Calculations on Pd5Ag2Cu2Sn3 (Imm2) (-2.4% uniaxial strain along [001]) with r2SCAN yield a lattice constant a of 4.015 Å, a lattice constant b of 12.13 Å, a lattice constant c of 8.005 Å, a density of 10.49 g/cm³, a mean distance to the nearest neighbour of 2.734 Å and a shortest distance from Ag to its first shell of neighbours of 2.750 Å.
Calculations on Nb₃GeO₆ (P6₃22) with r2SCAN yield a lattice constant a of 5.085 Å, a lattice constant c of 11.77 Å, a density of 5.635 g/cm³, a mean distance to the nearest neighbour of 2.120 Å, a shortest distance from O to its first shell of neighbours of 2.092 Å and a longest distance from O to its first shell of neighbours of 2.496 Å.
Calculations on ZrTiVN₃ (P3m1) (under biaxial strain of -4.5% in the (112̄0) plane) with r2SCAN yield a lattice constant a of 3.000 Å, a lattice constant c of 7.085 Å, a density of 6.695 g/cm³, a mean distance to the nearest neighbour of 2.038 Å, a shortest distance from Zr to its first shell of neighbours of 2.144 Å and a longest distance from Zr to its first shell of neighbours of 2.245 Å.
Calculations on Cd₅BeS₃Te₃ (Cm) with r2SCAN yield a lattice constant a of 16.08 Å, a lattice constant b of 4.301 Å, a lattice constant c of 9.956 Å, a density of 5.244 g/cm³, a mean distance to the nearest neighbour of 2.496 Å and a β of the conventional cell of 105.0 °.
With r2SCAN, we obtain for Nb2Cu (P63/mmc) a lattice constant a of 4.504 Å, a lattice constant c of 5.450 Å, a density of 8.650 g/cm³, a mean distance to the nearest neighbour of 2.642 Å, a shortest distance from Cu to its first shell of neighbours of 2.600 Å and a longest distance from Cu to its first shell of neighbours of 2.936 Å.
Measurements on Sc2Te3 (Fddd) find a = 8.222, b = 11.629, c = 24.608 Å (298 K, diffraction, on the paper's own axes). Measurements on unstrained Sc2Te3 (phase not stated) find a density of 5.29 g/cm³. Calculations on scandium(III) telluride (Fddd) (under biaxial strain of +1% in the (100) plane) with HSE06 yield a lattice constant a of 8.250 Å, a lattice constant b of 11.83 Å, a lattice constant c of 25.03 Å, a density of 5.141 g/cm³, a mean distance to the nearest neighbour of 2.905 Å and a shortest distance from Te to its first shell of neighbours of 2.901 Å.
With r2SCAN, we obtain for InGaAlN₃ (Pmm2) (Pmm2 site ordering, fraction of unlike pairs = 60%) a lattice constant a of 3.257 Å, a lattice constant b of 3.257 Å, a lattice constant c of 13.95 Å, a density of 5.690 g/cm³ and a mean distance to the nearest neighbour of 1.966 Å.
Experiment gives Mg2Al2Se5 (P-3m1) a = 3.88 Å. With HSE06+D3, we obtain for Mg₂Al₂Se₅ (P3̄m1) a lattice constant a of 3.860 Å, a lattice constant c of 16.12 Å, a density of 3.971 g/cm³, a mean distance to the nearest neighbour of 2.451 Å, a shortest distance from Al to its first shell of neighbours of 2.282 Å and a longest distance from Al to its first shell of neighbours of 2.464 Å.
With r2SCAN, we obtain for CoPtCu₅ (R3m) (under biaxial strain of -2.4% in the (0001) plane) a lattice constant a of 2.529 Å, a lattice constant c of 44.71 Å, a density of 11.50 g/cm³, a mean distance to the nearest neighbour of 2.524 Å, a shortest distance from Co to its first shell of neighbours of 2.529 Å and a longest distance from Co to its first shell of neighbours of 2.546 Å.
Calculations on C₁₀H₁₈Br₂N₄Te₂Sn (P1̄) with rVV10 yield a lattice constant a of 7.041 Å, a lattice constant b of 7.683 Å, a lattice constant c of 8.777 Å, a density of 2.671 g/cm³ and a mean distance to the nearest neighbour of 1.249 Å.
With PBEsol, we obtain for NiZrGeAs (P4/nmm) (P = 2 GPa) a lattice constant a of 3.699 Å, a lattice constant c of 9.064 Å, a density of 7.967 g/cm³, a mean distance to the nearest neighbour of 2.528 Å, a shortest distance from Zr to its first shell of neighbours of 2.759 Å and a longest distance from Zr to its first shell of neighbours of 2.997 Å.
With r2SCAN, we obtain for TiWNi₂Si₂ (P2₁/m) (P = 2.5 GPa) a lattice constant a of 6.064 Å, a lattice constant b of 3.609 Å, a lattice constant c of 6.905 Å, a density of 8.909 g/cm³, a mean distance to the nearest neighbour of 2.359 Å and a shortest distance from W to its first shell of neighbours of 2.550 Å.
Measurements on unstrained WS2 (P63/mmc) find a density of 7.73 g/cm³. With HSE06+D3, we obtain for tungsten disulfide (P6̄m2) (under biaxial strain of +0.75% in the (0001) plane) a lattice constant a of 3.167 Å, a lattice constant c of 19.33 Å, a density of 7.357 g/cm³, a mean distance to the nearest neighbour of 2.396 Å, a shortest distance from W to its first shell of neighbours of 2.396 Å and a longest distance from W to its first shell of neighbours of 2.396 Å.
With r2SCAN, we obtain for Sc₅BiSe₄ (Immm) (under biaxial strain of -1% in the (001) plane) a lattice constant a of 3.904 Å, a lattice constant b of 5.544 Å, a lattice constant c of 19.83 Å, a density of 5.801 g/cm³, a mean distance to the nearest neighbour of 2.731 Å and a shortest distance from Bi to its first shell of neighbours of 2.772 Å.
Calculations on Ti₂VPtN (P4/mmm) with r2SCAN yield a lattice constant a of 4.126 Å, a lattice constant c of 3.843 Å, a density of 9.029 g/cm³, a mean distance to the nearest neighbour of 2.158 Å, a shortest distance from N to its first shell of neighbours of 1.921 Å and a longest distance from N to its first shell of neighbours of 2.063 Å.
Calculations on NpNi2 (R-3m) (+0.5% uniaxial strain along [0001]) with PBEsol yield a lattice constant a of 4.861 Å, a lattice constant c of 12.19 Å, a density of 14.16 g/cm³, a mean distance to the nearest neighbour of 2.570 Å, a shortest distance from Ni to its first shell of neighbours of 2.430 Å and a longest distance from Ni to its first shell of neighbours of 2.469 Å.
With r2SCAN, we obtain for SrBaHf₂O₆ (P4/mmm) a lattice constant a of 4.134 Å, a lattice constant c of 8.268 Å, a density of 7.965 g/cm³ and a mean distance to the nearest neighbour of 2.229 Å.
With r2SCAN, we obtain for NbSi3C4 (R3m) a lattice constant a of 3.139 Å, a lattice constant c of 31.80 Å, a density of 4.133 g/cm³ and a mean distance to the nearest neighbour of 1.919 Å.
With r2SCAN, we obtain for ordered ZrGa₀.₇₅Al₀.₂₅ (Pmm2) a lattice constant a of 3.843 Å, a lattice constant b of 3.944 Å, a lattice constant c of 10.26 Å, a density of 6.416 g/cm³ and a mean distance to the nearest neighbour of 2.677 Å.
As measured, C5Cl3MnO5Sn (P21/c) has a = 14.1, b = 13.38, c = 13.27 Å (crystal structure determination, on the paper's own axes). With r2SCAN+rVV10, we obtain for C₅Cl₃MnO₅Sn (P2₁/c) (under biaxial strain of +1% in the (001) plane) a lattice constant a of 13.94 Å, a lattice constant b of 13.06 Å, a lattice constant c of 12.71 Å, a density of 2.432 g/cm³, a mean distance to the nearest neighbour of 1.507 Å and a shortest distance from Mn to its first shell of neighbours of 1.820 Å.
Calculations on V5W2Cr (I4/mmm) (at 3 GPa) with r2SCAN yield a lattice constant a of 4.255 Å, a lattice constant c of 11.90 Å, a density of 10.39 g/cm³, a mean distance to the nearest neighbour of 2.577 Å, a shortest distance from V to its first shell of neighbours of 2.562 Å and a longest distance from V to its first shell of neighbours of 3.095 Å.
With PBEsol, we obtain for Fe₅CoNi₂ (I4/mmm) (under biaxial strain of -1% in the (001) plane) a lattice constant a of 3.405 Å, a lattice constant c of 14.89 Å, a density of 8.760 g/cm³, a mean distance to the nearest neighbour of 2.408 Å, a shortest distance from Ni to its first shell of neighbours of 2.408 Å and a longest distance from Ni to its first shell of neighbours of 2.482 Å.
With r2SCAN+D3(BJ), we obtain for C₁₀H₆Tl₂F₄N₄ (C2/m) (P = 1 GPa) a lattice constant a of 9.970 Å, a lattice constant b of 8.957 Å, a lattice constant c of 6.690 Å, a density of 3.709 g/cm³, a mean distance to the nearest neighbour of 1.376 Å and a shortest distance from N to its first shell of neighbours of 1.329 Å.
Calculations on ordered Ga₀.₅Sc₀.₅N (P3̄m1) with r2SCAN+rVV10 yield a lattice constant a of 3.587 Å, a lattice constant c of 8.746 Å, a density of 4.863 g/cm³ and a mean distance to the nearest neighbour of 2.067 Å.
Experiment gives unstrained MoS2 (molybdenite, P63/mmc) a density of 4.92 g/cm³. Calculations on MoS2 (P-6m2) (+1.5% biaxial strain in the (0001) plane) with HSE06+D3 yield a lattice constant a of 3.181 Å, a lattice constant c of 19.12 Å, a density of 4.760 g/cm³, a mean distance to the nearest neighbour of 2.392 Å, a shortest distance from Mo to its first shell of neighbours of 2.392 Å and a longest distance from Mo to its first shell of neighbours of 2.392 Å.
With r2SCAN+D3(BJ), we obtain for InGa₇Se₇S (P3m1) a lattice constant a of 3.762 Å, a lattice constant c of 32.23 Å, a density of 4.992 g/cm³, a mean distance to the nearest neighbour of 2.457 Å, a shortest distance from Ga to its first shell of neighbours of 2.383 Å and a longest distance from Ga to its first shell of neighbours of 2.605 Å.
Calculations on BaCuZn₂ (Cmcm) (under biaxial strain of +3% in the (100) plane) with r2SCAN yield a lattice constant a of 4.005 Å, a lattice constant b of 12.11 Å, a lattice constant c of 7.731 Å, a density of 5.875 g/cm³, a mean distance to the nearest neighbour of 2.703 Å and a shortest distance from Ba to its first shell of neighbours of 3.271 Å.
With PBEsol, we obtain for GeTeF₆ (R3̄) a lattice constant a of 6.061 Å, a lattice constant c of 14.85 Å, a density of 3.315 g/cm³, a mean distance to the nearest neighbour of 2.099 Å, a shortest distance from F to its first shell of neighbours of 2.085 Å and a longest distance from F to its first shell of neighbours of 2.201 Å.
As measured, unstrained CaSiF6 (R-3) has a = 5.35, c = 13.583 Å (laboratory powder X-ray diffraction). As measured, unstrained CaSiF6 (phase not stated) has a density of 2.66 g/cm³ (291 K). With HSE06, we obtain for calcium fluorosilicate (R3̄) (-2% [0001] uniaxial strain) (remark: doubtful: the pseudopotential, basis or grid may have caused an error) a lattice constant a of 5.519 Å and a density of 2.565 g/cm³.
Calculations on FeRh₂S₄ (P1̄) (+1% [001] uniaxial strain) with PBEsol yield a lattice constant a of 3.419 Å, a lattice constant b of 5.980 Å, a lattice constant c of 6.058 Å, a density of 6.287 g/cm³, a mean distance to the nearest neighbour of 2.292 Å and a shortest distance from S to its first shell of neighbours of 2.286 Å.
With r2SCAN, we obtain for LiS8 (Cm) (at 1.5 GPa) a lattice constant a of 10.13 Å, a lattice constant b of 7.563 Å, a lattice constant c of 6.122 Å, a density of 2.342 g/cm³ and a mean distance to the nearest neighbour of 1.957 Å.
Calculations on LaCr2SiGeC (P4mm) with r2SCAN yield a lattice constant a of 4.038 Å, a lattice constant c of 5.661 Å, a density of 6.398 g/cm³ and a mean distance to the nearest neighbour of 2.322 Å.